Formula; Symmetry; Case; Method; Remark; Result; experimental value
Sn₂SSe; -; ultrathin sheet; LAK; -; computed smallest valence-to-conduction band gap at the same k-point 1.523 eV; -
cubic perovskite NaTaO₃; -; -; DFT (r2SCAN); -; ΔEf -2.9 eV per atom; NaTaO3 (orthorhombic perovskite, Pnma): formation enthalpy -1378 kJ/mol (powder, 298 K, oxide melt solution calorimetry with thermochemical cycle)
Ga₂AlPAs₂; P3m1; (112̄0)-plane biaxial strain: -1.5%; DFT (PBEsol); doubtful; static k value 13; -
MgZnGeO₄; I2₁2₁2₁; -; revPBE+D3(BJ); doubtful: it includes the strain energy of another functional's geometry; ΔEf -1.9 eV per atom; -
Li₆MgCl₈; Fm3̄m; (110)-plane biaxial strain: -0.75%; DFT-LDA; -; volume per atom 16 Å^3/atom; -
Pb₂ZrTiO₆; I4mm; under uniaxial strain of +2.4% in the [001] direction, other dimensions fixed; DFT (PBEsol); -; "orientationally averaged electronic relative permittivity εr,∞ 6.659; long-wavelength index of refraction (isotropic average) 2.581; linear birefringence (e-ray index minus o-ray index) -0.071"; "PbZr0.5Ti0.5O3 (alloy, P4mm): refractive index 2.54 (film, ellipsometry at 633 nm); PbZr0.5Ti0.5O3 (perovskite, P4mm): electronic permittivity 5.64 (film, spectroscopic ellipsometry)"
TiS; P63/mmc; -; DFT (PBEsol); -; volume per atom 14 Å^3/atom; volume 15.18 Å³/atom (diffraction)
Ag₇Cu₅Sn₃Sb; Pmm2; [001]–[010] shear strain: +2.25%; DFT-LDA; -; electronic DOS in a window of about ±0.4 eV centered on the Fermi energy 0.265 states/eV per atom; -
WReS3Se; -; sheet; DFT-LDA; doubtful: it includes the strain energy of another functional's geometry; ΔEf -0.6 eV per atom; -
baddeleyite TiO₂; -; -; DFT (PBEsol); -; average distance from the Ti site to its 7 nearest neighbors 2.018 Å; -
xifengite (Fe₅Si₃); -; (0001)-plane biaxial strain: -3.6%; DFT-LDA; -; "electronic DOS in a window of about ±0.4 eV centered on the Fermi energy 0.871 states/eV per atom; spin polarization around the Fermi energy -34.45 %; highest spin magnetic moment among all atomic sites 1.670 μ_B"; unstrained Fe5Si3 (D8_8 (Mn5Si3 type), P63/mcm): ordered moment 1.55 μB (for Fe, 0 K, 6g site)
HgZnAl₆; P4/mmm; -; DFT (r2SCAN); -; electronic DOS in a window of about ±0.2 eV centered on the Fermi energy 0.336 states/eV per atom; -
In₂ScAlO₆; P4/mmm; -; DFT (PBE); -; ΔEf -1.8 eV per atom; -
InAl₂N₃; Cm; (010)-plane biaxial strain: -2.4%; MACE-MPA-0 (machine-learned potential); -; volume per atom 12 Å^3/atom; -
WC; P6₃mc; (0001)-plane biaxial strain: +1%; DFT (r2SCAN); -; "cell length a 3.191 Å; lattice parameter c 11.62 Å; D_calc 12.70 g/cc; average nearest-neighbor distance ⟨dNN⟩ 2.003 Å; minimum distance from C to its nearest neighbors 1.992 Å; maximum first-shell bond length around carbon 2.061 Å"; unstrained WC (phase not stated): density 15.6 g/cm³ (ceramic, hot-pressed, W2C second phase present, Archimedes water immersion)
Au5CoSn6; P-3m1; -; vdW-DF; -; computed E_gap 0.0 eV; -